We ran r2SCAN meta-GGA on rhombohedral tricalcium silicate (space group R3m) (-3.6% isotropic strain within the (10-10) plane) and found that its average volume per atom is 13.0 Å3/atom. Experimentally, unstrained Ca3SiO5 (R3m) has a volume of 13.10 Å³/atom (diffraction).
When HfZrMn<sub>4</sub> (space group F-43m) (under uniaxial strain of +1% in the [110] direction) is calculated with PET-OMat-S (machine-learned potential), the strain energy per atom is 0.362 meV per atom and the tension-positive uniaxial stress is 0.847 GPa.